Computed values

compound; symmetry; case; experimental value; method; remark; result
ZrHf₃S₇Te; Pm, no. 6; neutral native S interstitial (Sᵢ), 24-atom cell, from the pure elements; -; r2SCAN+D3(BJ); -; defect formation energy 0.8 eV
CaCo2Si2; I4/mmm; (100) surface, 9.6 Å film; -; DFT (r2SCAN); -; density of states within about 0.2 eV of the Fermi level 0.617 states/eV per atom
L21 GaCo₂Ta; -; -; -; DFT (r2SCAN); -; net moment 0.5 μB per atom
L12 PdCo₃; -; -; -; DFT (PBEsol); -; energy of formation 0.1 eV per atom
Y₆As₂Sb₃Bi; P-1, no. 2; Se dopant on a Sb site (Se_Sb) (site 2 of 2), 1 in 12; -; DFT (PBEsol); -; density of states within about 0.4 eV of the Fermi level 0.174 states/eV per atom
Al₂AuZr(001); Cmcm, no. 63; 13.4 Å film; -; rMS-RPBEl; doubtful: it includes the strain energy of another functional's geometry; surface energy 1.7 J/m²
Ta3Mo4; R-3m; (0001) surface, 6.5 Å film; -; DFT (PBEsol); -; work function 3.9 eV
Sc3Se2S; Immm; -; -; MS-B86bl; -; density of states within about 0.2 eV of the Fermi level 0.507 states/eV per atom
CaAl2Si2; P63/mmc; neutral Si vacancy, 30-atom cell, from the pure elements; -; hybrid DFT (HSE06); doubtful: it includes the strain energy of another functional's geometry; defect formation energy 1.9 eV
BiSrAsS₆; P312, no. 149; -; -; TM; -; volume 25 Å³ per atom
CdMgTe₂; Pmn2₁, no. 31; neutral Mg vacancy (V_Mg), 32-atom cell; -; DFT (r2SCAN); doubtful: the moment doesn't fit the electron count, so bands are partly filled on this k-mesh; "net spin moment of the cell 1.897 μB; largest spin moment on one atom 0.258 μB"
Zn₂Fr₂Te₃; C2/m, no. 12; -; -; DFT (PBEsol); -; theoretical smallest direct gap 0.529 eV
ZnCu₈Mg₃; Cm, no. 8; -; -; DFT (r2SCAN); -; density of states within about 0.4 eV of the Fermi level 0.358 states/eV per atom
AlGa₂Ir₃; P4/mmm, no. 123; -; -; hybrid DFT (HSE06); doubtful: it includes the strain energy of another functional's geometry; energy of formation -0.8 eV per atom
Zn₂CdBe₂Se₅; R3m, no. 160; neutral Se vacancy (V_Se) (next to 1 Be and 3 Zn), 40-atom cell, from the pure elements; -; DFT (PBEsol); -; defect formation energy 3.7 eV
WN₂(10-11); P6₄22, no. 181; 11.9 Å film; -; DFT (r2SCAN); -; electron affinity 4.8 eV
NiTe; R3m; sheet, 1 layer; -; mBEEF; -; theoretical band gap 0.0 eV
Bi₂Ag₂O₂SSe; P4mm, no. 99; Te dopant on a S site (Te_S), 1 in 4; -; r2SCAN+D3(BJ); -; substitution energy 0.7 eV
wolframite-type NbGaO₄(001); -; 9.9 Å film; -; HISS+SOC; -; theoretical smallest direct gap 5.033 eV
BeAg2SnTe4; I-42m; Cu substituting for Ag, 1 in 8; -; r2SCAN+SOC; doubtful: the average over energy may be far from the value at the Fermi level itself, and can even change the other way; density of states within about 0.4 eV of the Fermi level 0.175 states/eV per atom
BiBaBO₄; P-1, no. 2; neutral B vacancy (V_B), 28-atom cell; -; RS-DDH; -; "theoretical widest gap near the Fermi level 3.496 eV; theoretical gap between filled and empty levels 3.496 eV; net spin moment of the cell 1 μB; largest spin moment on one atom 0.711 μB"
SnIn₂O₅(001); Cmcm, no. 63; 10.5 Å film; -; HSE12; -; electron affinity 4.4 eV
AlTi₂Sr₃O₉; P-3m1, no. 164; neutral O vacancy (V_O) (next to 1 Al and 1 Ti), 45-atom cell, from the pure elements; -; DFT (r2SCAN); doubtful; defect formation energy -0.1 eV
Cs2BaCd2O4; C2/m; (010) surface, 5.9 Å film; -; DFT (r2SCAN); -; electron affinity 1.6 eV
TiPd; P4/mmm; -; TiPd (Pm-3m): volume = 16.08 Å³/atom (diffraction); r2SCAN+rVV10; -; volume 15 Å³ per atom
Pt₅Se₇Te₃; P3m1, no. 156; -; -; HSE06+D3(BJ); -; density of states within about 0.4 eV of the Fermi level 0.223 states/eV per atom
ThSiSe; I4/mmm; -; -; hybrid DFT (HSE06); doubtful; density of states within about 0.4 eV of the Fermi level 0.115 states/eV per atom
BiSr₂SbO₂S₃; Cm, no. 8; -; -; SOGGA11; doubtful: it includes the strain energy of another functional's geometry; energy of mixing from Sr2Sb2O2S3 and Sr2Bi2O2S3 in the C2/m structure 0.318 meV/atom
Cr₂W(10-10); P6₃/mmc, no. 194; 8.2 Å film; -; hybrid DFT (HSE06); doubtful: it includes the strain energy of another functional's geometry; surface energy 3.5 J/m²
1T-PtTe₂; -; Na dopant on a Pt site (Na_Pt), 1 in 9; -; DFT (r2SCAN); doubtful: it relaxed to a cell whose proportions differ from the given one's by over 8%; substitution energy 1.1 eV
tetragonal perovskite MnKF₃; I4/mcm, no. 140; -; -; TASK; not the ground state; net moment 1.0 μB per atom
Pd₈Cr(100); I4/mmm, no. 139; 8.2 Å film; -; DFT (PBEsol); not the ground state; surface energy 2.1 J/m²